Calculations on the (110) surface plane of CaH2 (calcium dihydride) (Fm-3m) (slab thickness = 22.8 Å) with LDA (remark: doubtful: the k-points may have missed a band edge, or a crossing of bands) yield an IP of 2.6 eV.

With LDA, we obtain for the (111) surface plane of L12 Zn3Ti (Pm-3m) (slab thickness = 4.5 Å) (remark: doubtful: it includes the strain energy of another functional's geometry) a surface energy σ of 1.6 J m-2.

Calculations on the (0001) surface plane of Pr (praseodymium) (P63/mmc) (slab thickness = 8.3 Å) with r²SCAN+rVV10 yield a net magnetic moment μ of 3.4 Bohr magnetons per atom.

Calculations on gallium-site germanium in AlGaAg2Se4 (I-4) (1 of 4 replaced) with LDA (remark: doubtful: it includes the strain energy of another functional's geometry) yield a substitution energy E_sub of 1.6 eV.

Calculations on nitrogen-site carbon (site 5 of 6) in AlGaN2 (P3m1) (16.7% C doping) with PBE0 (remark: doubtful) yield a calculated largest energy gap near the Fermi level of 1.727 eV, a net spin magnetic moment per cell of 0.120 μB and a maximum site-projected spin moment of 0.064 μB.

Calculations on AlCu (R-3m) with PBEsol yield a cell volume per atom of 13 Å³ per atom. When AlCu (C2/m) is measured, the volume is 14.03 Å³/atom (diffraction).

Calculations on a thin film exposing the (001) face of Al4Ti (slab thickness ca. 10 Å, Miller indices {310} in the underlying cubic lattice, Ga substitution at the outermost Al positions) with PBE yield a mean nearest-neighbor separation of 2.713 Å, a thickness excluding van der Waals radii of 8.739 Å and a d_NN between a substituted site and the rest of the film of 2.667 Å.

With r2SCAN, we obtain for a neutral missing sodium atom (site 2 of 2) in beta-disodium disulfide (supercell size: 32 atoms, chemical potential limit: S-rich) a formation energy of 0.7 eV.